Simulation summary

Task: estimate the r2SCAN result for Pd2Ni2GeSi3 in Pm (remark: doubtful: it includes the strain energy of another functional's geometry).
Answer: enthalpy of formation -0.39 eV atom⁻¹

Q: What does PBEsol give for an atomically thin sheet of Ge1 S1 (cell parameters taken from GeSe)?
A: The IP is 5.29 eV.

In the lab, TiB2 (P6/mmm) at ambient pressure shows a volume of 8.59 Å³/atom (diffraction).
Q: What does PBE give for hexagonal TiB2 (pressure: 8 GPa)?
A: The average volume per atom is 8.3 Å^3/atom.

Q: What does GW (G0W0 from PBE) give for Ge2 S1 Se3 Sn2 in Pm (shear strain of +3.6% between the [010] and [001] directions)?
A: The computed direct band gap is 1.185 eV.

Q: What does r²SCAN+SOC give for Pd2 Pt1 in Cmcm (remark: doubtful: it includes the strain energy of another functional's geometry)?
A: The ΔE relative to the I4/mmm configuration is -7.940 meV per atom.

Task: estimate the PBE result for ordered Hf0.4Zr0.6O2 in I4/mmm.
Answer: lowest ω_opt(Γ) (< 0 if imaginary) 41.15 1/cm

Q: What does r2SCAN give for ordered Sn0.25Si0.75O2 in Immm?
A: The crystal density is 5.171 g/cm^3, the average nearest-neighbor distance is 1.797 angstrom, the lattice parameter a is 5.635 angstrom, the lattice constant b is 6.039 angstrom, the unit-cell edge length c is 6.246 angstrom and the average Si-site bond length (6 nearest neighbors) is 1.814 angstrom.

Q: What does optB86b-vdW give for C54 TiGe2?
A: The enthalpy of formation is -0.46 eV atom⁻¹.

Task: estimate the rev-vdW-DF2 result for Mo1 Se1 Te3 W1 in P3m1 (-3% biaxial strain in (0001), no Poisson relaxation).
Answer: ΔE vs. the undeformed cell 25.46 meV per atom and average in-plane stress (tensile positive) -5.942 GPa

Experiment gives PbSe (Fm-3m) a band gap of 0.26 eV (295 K, optical absorption edge).
Task: estimate the B3LYP result for rock salt PbSe in Fm-3m.
Answer: computed E_gap 1.47 eV

Q: What does PBEsol give for Ag1 O3 Sc1 in Pm-3m?
A: The bulk modulus is 165 GPa.

Task: estimate the HSE06@PBE result for S1 Se1 Sn1 in Cm ((001) in-plane biaxial strain of -1.6%).
Answer: computed direct band gap 1.470 eV